crystal & symmetry & system & functional & remark & result & lab value \\
\hline
Cu₂GeS₂Se & Imm2 & - & M11-L & - & calculated band gap 0.00 eV & - \\
Al₃CuP₂Se₂ & P-4m2 & +2% equibiaxial strain in (001), other strain components zero & M06-SX & - & calculated smallest direct gap 2.155 eV & - \\
SnMn₃ & P4mm & - & DFT (PBEsol) & - & net moment 0.00 μB/atom & - \\
Cs2AgTlCl2F4 & I4/mmm & - & hybrid DFT (HSE06) & - & calculated band gap 2.09 eV & - \\
AgSrI₂Br & C2 & - & PBEsol+D3(BJ) & - & energy of formation -1.55 eV/atom & - \\
TaNiSi & F-43m & - & r2SCAN+rVV10 & - & density of states within about 0.2 eV of the Fermi level 0.688 states/eV per atom; mean Fermi velocity 4.036 10⁵ m/s; Drude plasma energy (mean over directions) 4.746 eV; resistivity times mean free path, ρλ (mean over directions) 9.463 10⁻¹⁶ Ω m² & - \\
ordered Zn₁.₅Hg₀.₅WO₄ & P1 & +2.4% [001] uniaxial strain, lateral dimensions fixed & DFT (PBEsol) & without LO-TO splitting & top optical phonon 881 cm-1 & - \\
SnZn₂S₄ & I-42m & - & DFT (r2SCAN) & - & calculated band gap 2.18 eV & - \\
KC & P-62m & - & DFT (PBEsol) & - & lowest optical phonon at the zone centre (negative if imaginary) 48.53 cm⁻¹; mean electronic relative permittivity 2.714; long-wavelength refractive index (mean over directions) 1.647; birefringence (extraordinary less ordinary index) 0.106 & - \\
BiSbSTe₂ & Cm & +1% uniaxial strain parallel to [010] & rVV10 & without LO-TO splitting & top optical phonon 199 cm-1 & - \\
ZnLaGe & P4/nmm & - & DFT (r2SCAN) & - & energy of formation -0.43 eV/atom & - \\
Zn₃TeS₂ & I2₁2₁2₁ & +1% isotropic strain within the (001) plane & DFT (r2SCAN) & - & lattice constant a 4.040 Å; lattice constant b 6.790 Å; lattice constant c 17.93 Å; density 5.236 g/cm³; mean distance to the nearest neighbour 2.444 Å; shortest distance from Zn to its first shell of neighbours 2.392 Å & - \\
YFrSe₂ & R-3m & +0.8% uniaxial strain parallel to [11-20] & DFT (LDA) & - & calculated smallest direct gap 1.873 eV & - \\
AgNi₄Nd & F-43m & - & PBEsol+U & - & density of states within about 0.2 eV of the Fermi level 1.091 states/eV per atom; spin polarisation near the Fermi level 1.98 %; largest spin moment on one atom 2.883 μB & - \\
NiMg₂N₂ & Fmmm & - & DFT (r2SCAN) & - & density 3.963 g/cm³; mean distance to the nearest neighbour 1.925 Å; lattice constant a 4.408 Å; lattice constant b 4.409 Å; lattice constant c 11.67 Å; mean distance from the Mg site to its 5 nearest neighbours 2.202 Å & - \\
InB₃PSb₃ & Pmm2 & - & DFT (PBEsol) & - & volume 20.1 Å³/atom & - \\
V₃HfC₄ & Pmm2 & - & PET-OMat-S (machine-learned potential) & - & bulk modulus 183 GPa & - \\
RuY₂Te & R-3m & - & SevenNet-0 (machine-learned potential) & - & shear modulus (Hill average) 16.83 GPa; Young's modulus (Hill average) 45.91 GPa; elastic constant C11 69.08 GPa; elastic constant C12 39.21 GPa; elastic constant C13 50.67 GPa; elastic constant C33 110.6 GPa & - \\
HfNBr & Pmmn & - & r2SCAN+D3(BJ) & - & lattice constant a 3.550 Å; lattice constant b 4.089 Å; lattice constant c 8.641 Å; density 7.213 g/cm³; mean distance to the nearest neighbour 2.320 Å & a = 3.561, b = 4.117, c = 8.644 Å (diffraction, on the paper's own axes) \\
Ga₂Pd & I4/mcm & - & hybrid DFT (HSE06) & - & lowest optical phonon at the zone centre (negative if imaginary) 68.92 cm⁻¹ & - \\
A15 triniobium germanide & - & -1.5% uniaxial strain parallel to [001] & DFT (r2SCAN) & - & volume 17.0 Å³/atom & unstrained Nb3Ge (Pm-3n): volume 17.25 Å³/atom (diffraction) \\
zirconium disulphide (ZrS₂) & R-3m & - & HSE06+D3(BJ) & - & calculated smallest direct gap 2.200 eV & - \\
ZnY₃ & P4/mmm & - & rMS-RPBEl & - & energy of formation -0.17 eV/atom & - \\
Nb5VIn2 & I4/mmm & - & mBEEF & - & volume 18.0 Å³/atom & - \\
Ti2Rh2Co3Ni & Fmmm & +2.4% uniaxial strain along [001] & hybrid DFT (HSE06) & - & calculated band gap 0.00 eV & - \\
In₃Hg₂Cu₃Te₈ & P-4 & - & DFT (PBEsol) & - & energy of formation -0.20 eV/atom & - \\
ordered BaAs₁.₂₅P₁.₇₅ & P1 & - & DFT (r2SCAN) & - & volume 27.0 Å³/atom & - \\
TiNbGa6 & P4/mmm & - & DFT (PBEsol) & - & elastic constant C33 246.2 GPa; elastic constant C44 89.30 GPa; Poisson's ratio (Hill average) 0.199; longitudinal speed of sound in a polycrystal 5.766 km/s; transverse speed of sound in a polycrystal 3.536 km/s; elastic Debye temperature 467.9 K & - \\
ZnGaAsO & Pca21 & - & BLYP & - & mean electron mass 0.06 m_e & - \\
Mg2ZrRh4Ge & P4/mmm & - & hybrid DFT (HSE06) & - & lowest optical phonon at the zone centre (negative if imaginary) 113.1 cm⁻¹ & - \\
Y₂H₂O₂SeS & Pm & - & DFT (PBEsol) & - & static permittivity 10.9 & - \\
ordered Ta₀.₅Nb₀.₅CoGe & P-4m2 & - & PBEsol+DMFT & - & largest lasting moment of a d shell in the paramagnet 0.053 μB; largest instantaneous moment of a d shell 1.714 μB & - \\